{"formula": "CrMoN2", "sg": "P-3m1", "xc": "GGA-PBEsol", "near-Fermi-level density of states (DOS, window half-width ≈ 0.2 eV) [states/eV per atom]": 0.650, "mean Fermi speed [10⁵ m/s]": 4.524}
{"formula": "trigonal SbGaAs2", "sg": "P3m1", "xc": "rSCAN", "remark": "doubtful: it includes the strain energy of another functional's geometry", "formation enthalpy [eV per atom]": 0.0}
{"formula": "hexagonal TiCrP", "sg": "P-62m", "case": "P = 20 GPa", "xc": "rSCAN", "near-Fermi-level density of states (DOS, window half-width ≈ 0.2 eV) [states/eV per atom]": 0.441}
{"formula": "orthorhombic HfZrTi2O8", "sg": "C222", "xc": "GGA-PBEsol", "remark": "doubtful", "direction-averaged hole mass mh (harmonic mean) [m0]": 2.600}
{"formula": "BaSr2Sn3O9", "sg": "P-3m1", "xc": "MACE-MPA-0 (machine-learned potential)", "compression modulus [GPa]": 137}
{"formula": "Mn2FeCo", "sg": "P4/mmm", "case": "+1% uniaxial strain along [001]", "xc": "GGA-PBEsol", "mean Fermi speed [10⁵ m/s]": 2.444, "spin polarization ratio near the Fermi energy [%]": 75.18, "maximum site-projected spin moment [μB]": 2.318, "energy relative to the unstrained structure [meV/atom]": 0.577, "uniaxial stress (+ tensile, − compressive) [GPa]": 1.562}
{"formula": "monoclinic Te", "sg": "C2/m", "xc": "LDA", "compression modulus [GPa]": 57, "measured": "Te (P3121): bulk modulus = 23 GPa (298 K)"}
{"formula": "PbCdGeS4", "sg": "I-4", "xc": "GGA-PBEsol", "formation enthalpy [eV per atom]": -0.4}
{"formula": "tetragonal PtNi2", "sg": "I4/mmm", "xc": "GGA-PBEsol", "remark": "without LO-TO splitting", "top zone-centre optical mode [cm^-1]": 264}
{"formula": "trigonal HfTiSSe3", "sg": "P3m1", "xc": "PBE+D3(BJ)", "computed Eg [eV]": 0.0}
{"formula": "rhombohedral Ag4AsBr", "sg": "R-3m", "xc": "PET-MAD-S 1.6 (machine-learned potential)", "c11 [GPa]": 50.16, "c12 [GPa]": 41.39, "c13 [GPa]": 26.11, "c33 [GPa]": 30.79, "c44 [GPa]": -8.05}
{"formula": "SnC", "sg": "P63mc", "case": "-1.6% uniaxial strain along [1-100]", "xc": "PET-MAD-S 1.6 (machine-learned potential)", "volume per atom [Å³/atom]": 16}
{"formula": "tetragonal Ga2Al3As5", "sg": "I-4m2", "case": "(001) in-plane biaxial strain of -1.6%", "xc": "GGA-PBE", "strain perpendicular to the (001) plane [%]": 1.434}
{"formula": "orthorhombic Sr3P4", "sg": "Fdd2", "xc": "r2SCAN+rVV10", "remark": "doubtful", "direction-averaged hole mass mh (harmonic mean) [m0]": 1.258}
{"formula": "monoclinic Ni2Cu3", "sg": "C2/m", "xc": "r²SCAN", "volume per atom [Å³/atom]": 11}
{"formula": "orthorhombic Ca3La3Sn2", "sg": "Pmmm", "xc": "rSCAN", "remark": "doubtful: it includes the strain energy of another functional's geometry", "formation enthalpy [eV per atom]": -0.5}
{"formula": "monoclinic NiPS3", "sg": "C2/m", "case": "(001) in-plane biaxial strain of +2%", "xc": "PBE+D3(BJ)", "cell parameter a [angstrom]": 5.862, "b [angstrom]": 10.16, "c [angstrom]": 6.407, "volumetric mass density [g/cc]": 3.393, "average nearest-neighbor distance [angstrom]": 2.128, "shortest P nearest-neighbour distance [angstrom]": 2.052, "measured": "NiPS3 (monoclinic layered, C2/m): a = 5.816, b = 10.074, c = 6.621 Å (single crystal, 293 K, single-crystal XRD, on the paper's own axes)"}
{"formula": "trigonal SrAl2Si2", "sg": "P-3m1", "xc": "PW91", "near-Fermi-level density of states (DOS, window half-width ≈ 0.2 eV) [states/eV per atom]": 0.132}
{"formula": "orthorhombic TaW", "sg": "Cmme", "case": "(100) in-plane biaxial strain of -0.5%", "xc": "r²SCAN", "maximum first-shell Ta–neighbour separation r_max [angstrom]": 3.292, "strain perpendicular to the (100) plane [%]": 0.488}
{"formula": "Li2SrNb2O7", "sg": "I4/mmm", "xc": "vdW-DF-C09", "computed Eg [eV]": 1.5}
{"formula": "cubic FeTi", "sg": "Pm-3m", "xc": "GGA-PBE", "near-Fermi-level density of states (DOS, window half-width ≈ 0.2 eV) [states/eV per atom]": 0.283, "mean Fermi speed [10⁵ m/s]": 4.508}
{"formula": "tetragonal RuAl2", "sg": "I4/mmm", "xc": "GGA-PBEsol", "minimum optical phonon frequency ω_min at the Γ point (imaginary modes negative) [cm^-1]": 252.1}
{"formula": "trigonal MoAlGe", "sg": "P3_212", "case": "(0001) in-plane biaxial strain of +1.2%", "xc": "CHGNet 0.3.0 (machine-learned potential)", "energy relative to the unstrained structure [meV/atom]": 1.716, "average in-plane stress (tensile positive) [GPa]": 1.534}
{"formula": "monoclinic Li3TiAl2O6", "sg": "C2/m", "xc": "GGA-PBEsol", "formation enthalpy [eV per atom]": -2.7}
{"formula": "monoclinic Pd2GeSi", "sg": "P2_1/m", "case": "under uniaxial strain of +2.25% in the [010] direction", "xc": "PET-OMat-S (machine-learned potential)", "volume per atom [Å³/atom]": 16}
{"formula": "NaScMn4As4", "sg": "C2/m", "xc": "MACE-MPA-0 (machine-learned potential)", "formation enthalpy [eV per atom]": -0.4}
{"formula": "Al4SeS3", "sg": "P-3m1", "case": "P-3m1 order with 0% unlike pairs", "xc": "RPBE+D3", "volume per atom [Å³/atom]": 23}
{"formula": "MoSSe", "sg": "P3m1", "xc": "rev-vdW-DF2", "volumetric mass density [g/cc]": 6.055, "average nearest-neighbor distance [angstrom]": 2.468, "cell parameter a [angstrom]": 3.223, "c [angstrom]": 6.310, "mean Mo-site bond distance (CN = 6) [angstrom]": 2.494}
{"formula": "orthorhombic Ni3AgAl4", "sg": "Cmmm", "case": "(001) in-plane biaxial strain of +1.5%", "xc": "GGA-PBEsol", "near-Fermi-level density of states (DOS, window half-width ≈ 0.2 eV) [states/eV per atom]": 0.324, "average in-plane stress (tensile positive) [GPa]": 3.019}
{"formula": "orthorhombic In4PAs3", "sg": "Pmm2", "xc": "LDA", "volume per atom [Å³/atom]": 27}
{"formula": "SnSb2Te4", "case": "freestanding sheet", "xc": "LDA", "direction-averaged hole mass mh (harmonic mean) [m0]": 0.144}
{"formula": "bilayer Ruddlesden-Popper Sr3Mo2O7", "xc": "LAK", "near-Fermi-level density of states (DOS, window half-width ≈ 0.4 eV) [states/eV per atom]": 0.379}